Computed values

In experiments on InN (P63mc), the volume is 15.39 Å³/atom (diffraction). Calculations on InN (space group P6_3/mmc) with GGA-PBEsol yield a volume per atom of 12.9 Å3/atom.
Calculations on Sc6Ni2Ru3 (space group Immm) with r²SCAN yield a bulk modulus of 119 GPa.
Calculations on Cu2PbS2Te (space group Imm2) (pressurized to 0.5 GPa) with GGA-PBEsol yield a calculated VBM–CBM gap of 0.00 eV.
Calculations on YSc4InN6 (space group P3m1) with MACE-MPA-0 (machine-learned potential) yield a formation energy of -1.52 eV atom⁻¹.
Calculations on Ti2AuNiCu2In2 (space group P-4m2) (cell parameters taken from Zr2AuNiCu2In2) with HSE12s+SOC yield a density of electronic states g(E) within roughly 0.2 eV on either side of the Fermi level of 0.267 states/eV per atom.
Calculations on Na2YAsO4 (space group P2/m) with OFR2 yield an electron effective mass of 0.45 m_0.
Calculations on U2W (space group I4/mmm) with HSE03 yield a calculated VBM–CBM gap of 0.00 eV.
Calculations on C5H11NO2 (space group P2_1/c) (pressurized to 6 GPa) with rVV10 (remark: without LO-TO splitting) yield a top zone-centre optical mode of 3428 cm-1.
Experiment gives unstrained MnAu (phase not stated) an ordered moment of 4.6 μB (for Mn, neutron diffraction). With DFT-LDA, we obtain for MnAu (space group P4/mmm) (cell parameters taken from MnPd) a density of electronic states g(E) within roughly 0.4 eV on either side of the Fermi level of 0.879 states/eV per atom, a largest on-site spin moment of 3.055 Bohr magnetons, a MCA energy (positive for easy-axis anisotropy) of -0.838 meV per atom, a MAE per unit volume (positive for easy-axis anisotropy) of -10.13 MJ/m³ and an orbital contribution to the magnetic moment of the most magnetic element of 0.045 Bohr magnetons.
Experimentally, unstrained PtSn (P63/mmc) has a volume of 19.78 Å³/atom (diffraction). Calculations on hexagonal PtSn (+0.75% biaxial strain parallel to (11-20)) with PET-OMat-S (machine-learned potential) yield a volume per atom of 20.9 Å3/atom.
Calculations on MnMoP2 (space group P6_3/mmc) with HSE (remark: doubtful) yield a volume per atom of 14.2 Å3/atom.
With GGA-PBEsol, we obtain for Li2CdSiS4 (space group I-42m) (remark: doubtful) a unit-cell edge length c of 10.93 angstrom.